First-principles data

PW91 predicts that Nb2TiN3 (space group P2/m) has an electronic DOS in a window of about ±0.4 eV centered on the Fermi energy of 0.485 states/eV per atom.

r2SCAN+D3(BJ) predicts that Au2ZnSiH8 (space group P3m1) (remark: doubtful) has an electronic DOS in a window of about ±0.4 eV centered on the Fermi energy of 0.131 states/eV per atom.

LAK predicts that HgBa2Ca2Cu3O8 (space group P4/mmm) has an electronic DOS in a window of about ±0.4 eV centered on the Fermi energy of 0.166 states/eV per atom.

DFT (LDA) gives PbRu3O8 (space group Cmmm) (-1.5% biaxial strain in the (001) plane, other dimensions held) an electronic DOS in a window of about ±0.4 eV centered on the Fermi energy of 0.540 states/eV per atom, an energy relative to the unstrained structure of 8.463 meV atom⁻¹ and a mean biaxial stress (tension positive) of -7.638 GPa.

DFT (PBE) gives TlCd (space group Pmma) (on the lattice of MgCd) an electronic DOS in a window of about ±0.4 eV centered on the Fermi energy of 0.347 states/eV per atom.

DFT (PBE) predicts that PdCrO2 (space group C2/m) (+3% biaxial strain in the (001) plane) has an electronic DOS in a window of about ±0.4 eV centered on the Fermi energy of 0.310 states/eV per atom, a maximum atom-resolved spin moment of 2.692 μ_B, an energy relative to the unstrained structure of 14.24 meV atom⁻¹ and a mean biaxial stress (tension positive) of 6.681 GPa. When PdCrO2 (R-3m) is measured, the ordered moment is 2.2 μB (for Cr, at 2 K, by neutron diffraction, on a single crystal).

DFT (r2SCAN) gives TiHf2NbSi8 (space group Pmm2) (on the lattice of TiTa2NbSi8) an electronic DOS in a window of about ±0.4 eV centered on the Fermi energy of 0.296 states/eV per atom.

DFT (LDA) predicts that Mo6SbS8 (space group R-3) has an electronic DOS in a window of about ±0.4 eV centered on the Fermi energy of 0.400 states/eV per atom.

DFT (r2SCAN) gives Pd4Au3Ag2In3 (space group P-3m1) (at 3 GPa) an electronic DOS in a window of about ±0.4 eV centered on the Fermi energy of 0.315 states/eV per atom.

DFT (PBE) predicts that BaZrNi8Sn2 (space group Cmmm) (-2.25% uniaxial strain along [100], other dimensions held) has an electronic DOS in a window of about ±0.4 eV centered on the Fermi energy of 0.927 states/eV per atom, an energy relative to the unstrained structure of 4.923 meV atom⁻¹ and a tension-positive uniaxial stress of -4.275 GPa.

PBE+D3(BJ) predicts that NbW3Se8 (space group Pmm2) (-3% biaxial strain in the (010) plane, other dimensions held) (remark: doubtful) has an electronic DOS in a window of about ±0.4 eV centered on the Fermi energy of 0.295 states/eV per atom.

DFT (PBE) gives ScTi4TaGa8 (space group C2/m) (-1% uniaxial strain along [001]) an electronic DOS in a window of about ±0.4 eV centered on the Fermi energy of 0.676 states/eV per atom, an energy relative to the unstrained structure of 0.855 meV atom⁻¹ and a tension-positive uniaxial stress of -1.522 GPa.

DFT (PBE) predicts that V8N5 (space group Cmmm) has an electronic DOS in a window of about ±0.4 eV centered on the Fermi energy of 0.773 states/eV per atom.

WC predicts that Zr2Al3C4 (space group P63/mmc) (+1.5% shear strain between [0001] and [11-20]) has an electronic DOS in a window of about ±0.4 eV centered on the Fermi energy of 0.113 states/eV per atom.

r2SCAN+D3(BJ) predicts that W2Sn2S5Te3 (space group P3m1) (+0.5% biaxial strain in the (0001) plane) has an electronic DOS in a window of about ±0.4 eV centered on the Fermi energy of 0.219 states/eV per atom, an energy relative to the unstrained structure of 0.662 meV atom⁻¹ and a mean biaxial stress (tension positive) of 0.965 GPa.

DFT (PBE) gives Be12Fe (space group I4/mmm) (on the lattice of Be12Ti) an electronic DOS in a window of about ±0.4 eV centered on the Fermi energy of 0.228 states/eV per atom and a degree of spin polarisation around EF of -10.55 %.